DFT results

Q: What does HSE06 give for cubic thorium dioxide (under 3 GPa pressure)?
A: The theoretical Eg (direct) is 6.280 eV.
In experiments on ThO2 (fluorite (cubic), Fm-3m) at ambient pressure, the band gap is 5.4 eV (single crystal, spectroscopic ellipsometry).

Q: What does WC give for sodium yttrium sulfide (NaYS₂) (R3̄m, rhombohedral)?
A: The theoretical Eg (direct) is 2.992 eV.

Task: estimate the mTASK result for Ga2AlP3 (P3m1) (+1% biaxial strain in the (0001) plane).
Answer: theoretical Eg (direct) 2.877 eV

Q: What does HSE06 give for ordered Al₀.₅Ga₀.₅SbO₄ (P2, monoclinic) (ε_biax = +1% in the (001) plane)?
A: The theoretical Eg (direct) is 3.616 eV.

Q: What does MS-PBEl give for Cu₂CdTiS₂Se₂ (C2, monoclinic)?
A: The theoretical Eg (direct) is 0.860 eV.

Task: estimate the HSE06 result for KRbAg₂ZrTe₄ (P2, monoclinic).
Answer: theoretical Eg (direct) 2.133 eV

Task: estimate the SCAN+rVV10 result for wurtzite beryllium sulfide.
Answer: theoretical Eg (direct) 5.630 eV

Task: estimate the r2SCAN result for In₂Al₂NP₃ (Pmm2, orthorhombic) (+3% uniaxial deformation along [010], cell otherwise fixed).
Answer: theoretical Eg (direct) 0.438 eV

Task: estimate the HSE06 result for ordered In₀.₂₅Ga₀.₂₅Al₀.₅P (Amm2, orthorhombic) (ε_biax = +1% in the (001) plane).
Answer: theoretical Eg (direct) 2.191 eV

Task: estimate the WC result for ordered Ga₀.₅Al₀.₅Sb (R3m, rhombohedral) (ε_biax = -1.2% in the (0001) plane).
Answer: theoretical Eg (direct) 0.420 eV

Task: estimate the RS-DDH result for ordered TlI₀.₅Cl₀.₅ (Amm2, orthorhombic) (ε_biax = -1% in the (001) plane).
Answer: theoretical Eg (direct) 2.605 eV

Task: estimate the HSE06 result for Au₂ZnSiS₄ (Pmn2₁, orthorhombic).
Answer: theoretical Eg (direct) 2.557 eV

Q: What does HSE06 give for CsSnFBr₂ (P2₁/m, monoclinic)?
A: The theoretical Eg (direct) is 3.688 eV.

Task: estimate the mTASK result for zinc germanate (Zn₂GeO₄) (Cmmm, orthorhombic).
Answer: theoretical Eg (direct) 2.768 eV
As measured, Zn2GeO4 (R-3) has a band gap of 4.4 eV (powder, diffuse reflectance).

Task: estimate the HSEsol result for c-titanium disulfide.
Answer: theoretical Eg (direct) 0.164 eV

Q: What does HSE12 give for ordered MgS₀.₄Te₀.₆ (I4̄m2, tetragonal) (under +3.6% shear between [110] and [001])?
A: The theoretical Eg (direct) is 3.381 eV.

Task: estimate the HSE06 result for tetragonal hafnium oxide (ε_biax = -1.5% in the (110) plane).
Answer: theoretical Eg (direct) 6.404 eV
When unstrained HfO2 (monoclinic, P21/c) is measured, the smallest direct gap is 5.61 eV (powder, 300 K, diffuse reflectance).

Q: What does WC give for AuAlS2 (P42/m)?
A: The theoretical Eg (direct) is 3.542 eV.

Task: estimate the MS2 result for Sr₂LaSbO₆ (C2/m, monoclinic).
Answer: theoretical Eg (direct) 4.435 eV

Q: What does DD-r2SCANH give for Li₄HF₃ (Pm3̄m, cubic)?
A: The theoretical Eg (direct) is 11.49 eV.

Task: estimate the DD-r2SCANH result for Al4P3As (I-42m).
Answer: theoretical Eg (direct) 2.416 eV

Q: What does HSE06 give for Ca₃NP (P6₃/mmc, hexagonal)?
A: The theoretical Eg (direct) is 1.390 eV.

Task: estimate the GLLB-SC result for SrCa₂As₂ (P3̄m1, trigonal).
Answer: theoretical Eg (direct) 3.335 eV

Q: What does WC give for Ca₂SrHf₂O₇ (I4/mmm, tetragonal)?
A: The theoretical Eg (direct) is 3.732 eV.

Q: What does GLLB-SC give for Y₂BiSbSe₆ (Pm, monoclinic)?
A: The theoretical Eg (direct) is 1.502 eV.

Task: estimate the LDA result for alpha-germanium telluride (under +1.8% shear between [112̄0] and [11̄00]).
Answer: theoretical Eg (direct) 0.505 eV

Q: What does HSE03 give for 4H-silicon carbide (ε_biax = +1% in the (101̄0) plane)?
A: The theoretical Eg (direct) is 4.108 eV.
When unstrained SiC (cubic, F-43m) is measured, the smallest direct gap is 6.0 eV (300 K).

Task: estimate the HSE06 result for Al4PAs2Sb (P-42m) (-1.2% uniaxial strain along [110]).
Answer: theoretical Eg (direct) 1.258 eV

Task: estimate the HSE06 result for In₂Si₂S₃O₃ (P1, triclinic) (-1% uniaxial strain parallel to [001]).
Answer: theoretical Eg (direct) 2.850 eV, E(ε) − E(0) 0.494 meV/atom and tension-positive uniaxial stress -0.981 GPa

Q: What does r2SCAN give for MgLa₂HfO₆ (R3̄, rhombohedral)?
A: The theoretical Eg (direct) is 5.004 eV.

Q: What does evGW@r2SCAN give for ordered Zn₀.₂Cd₀.₈S₀.₂Se₀.₈ (Imm2, orthorhombic) (under +4.5% shear between [100] and [010])?
A: The theoretical Eg (direct) is 1.716 eV.

Task: estimate the PBEsol+D3(BJ) result for BeO (I4/m) (+1.5% biaxial strain in the (001) plane).
Answer: theoretical Eg (direct) 6.257 eV
Experiment gives unstrained BeO (P63mc) a band gap of 10.4 eV.